Simulation summary

When TaMoC2 [P-3m1] is calculated with DFT-PBEsol, the a-axis length is 2.976 Å, the c-axis length is 5.668 Å, the crystal density is 11.50 g cm⁻³ and the mean NN distance is 2.216 Å. We ran DFT-PBEsol on LiNbS3 [R-3, no. 148] (ε_[1-100] = +0.75%, uniaxial) and found that its mean lateral strain ε_lat is -0.200 %. We ran DFT-PBEsol on Ti2CN [P-6m2, no. 187] and found that its ΔEf is -1.27 eV/atom. When LaLuAl2O6 [R32, no. 155] is calculated with DFT-PBE (remark: without LO-TO splitting), the maximum zone-center phonon frequency (no LO-TO splitting) is 728 1/cm. We ran DFT-PBE on KLaZrTiO6 [P2/m, no. 10] and found that its a-axis length is 5.618 Å, its length of lattice vector b is 4.066 Å, its c-axis length is 5.809 Å, its crystal density is 5.170 g cm⁻³, its mean NN distance is 2.135 Å and its lattice parameter β (conventional cell) is 90.40 degrees. We ran PBE+D3 on GaAl3N4 [Cm, no. 8] and found that its effective mass of electrons is 0.31 m_e. When In [Im-3m, no. 229] is calculated with optB88-vdW, the volume per atom is 28.4 A^3/atom. In the lab, In (I4/mmm) shows a volume of 26.14 Å³/atom (diffraction). We ran DFT-PBE on rocksalt InN and found that its Hill shear modulus is 95.98 GPa, its aggregate Young's modulus Y (VRH) is 240.3 GPa, its elastic tensor component C11 is 254.0 GPa, its elastic tensor component C12 is 115.4 GPa, its elastic tensor component C44 is 119.4 GPa and its VRH Poisson's ratio is 0.252. When Ga3Al2N5 [R3m, no. 160] is calculated with DFT-HSE06, the calculated bandgap energy is 3.64 eV. Experimentally, Al0.4Ga0.6N (alloy, wurtzite, P63mc) has a band gap of 4.22 eV (film, 295 K, optical transmission). We ran DFT-PBEsol on MnFeCo3Ni3 [P-4m2, no. 115] and found that its electronic density of states near the Fermi level (within about 0.2 eV) is 1.116 states/eV per atom and its maximum site-projected spin moment is 2.770 Bohr magnetons. We ran GFN1-xTB (tight binding) on Sn2Si5Ge [P3m1, no. 156] (ε_[11-20] = -1%, uniaxial) and found that its volume per atom is 24.6 A^3/atom. We ran PBE+D3(BJ) on Ga2TeSe [P3m1] (remark: doubtful: the gap is so narrow that the bands may be inverted) and found that its effective mass of electrons is 0.07 m_e. We ran PBE+rVV10L on Ta2NbC3 [P-3m1] and found that its calculated bandgap energy is 0.00 eV. We ran PET-OMat-S (machine-learned potential) on CdBeSSe [Cm, no. 8] (remark: without LO-TO splitting) and found that its maximum zone-center phonon frequency (no LO-TO splitting) is 583 1/cm. When beta-GaN (ε_[111] = +2.25%, uniaxial) is calculated with DFT-PBE, the volume per atom is 12.0 A^3/atom. Measurements on unstrained GaN (P63mc) find a volume of 11.52 Å³/atom (diffraction). When CaCuTiO4 [I4mm, no. 107] is calculated with SevenNet-0 (machine-learned potential), the wavenumber of the lowest-lying optical phonon at the Brillouin zone centre (negative if imaginary) is -262.8 1/cm. When K2TlIn [F-43m] (-2.4% uniaxial strain along [110]) is calculated with DFT-PBE, the crystal density is 4.829 g cm⁻³, the mean NN distance is 3.489 Å, the shortest K–neighbor distance in the first coordination shell is 3.520 Å, the distance from K to its farthest first-shell neighbor is 3.563 Å and the mean lateral strain ε_lat is 0.819 %. When Ge2S3Te [R-3m, no. 166] is calculated with DFT-PBEsol, the crystal density is 4.817 g cm⁻³, the mean NN distance is 2.481 Å, the a-axis length is 7.319 Å, the c-axis length is 16.45 Å and the average Ge-site bond length (6 nearest neighbors) is 2.520 Å. When NaCl-type InSe is calculated with SevenNet-l3i5 (machine-learned potential) (remark: doubtful: it includes the strain energy of another functional's geometry), the ΔEf is -0.42 eV/atom. Measurements on InSe (phase not stated) find a formation enthalpy of -28.2 kcal/mol (298 K, combustion calorimetry). When LaPb2TaO6 [R-3, no. 148] (sheared by +3.6% between the [11-20] and [0001] axes) is calculated with DFT-PBE, the elastic strain energy is 3.037 meV/atom and the shear stress is 1.708 GPa. We ran DFT-PBE on Li2Fe3TeO8 [P6_3mc, no. 186] (under 4.5 GPa) and found that its spin polarisation near the Fermi level is -29.35 %. When Li2ClF [P4/mmm, no. 123] (ε_[100] = +1.5%, uniaxial) is calculated with DFT-PBE, the volume per atom is 13.3 A^3/atom. We ran DFT-PBEsol on Pb2ZrTiO6 [R3m] (+1.6% biaxial strain in the (0001) plane, other dimensions held) and found that its effective mass of electrons is 1.44 m_e. We ran DFT-PBE on Y2Rh2CoSn5 [Cmc2_1, no. 36] and found that its net magnetization is 0.00 Bohr magnetons per atom.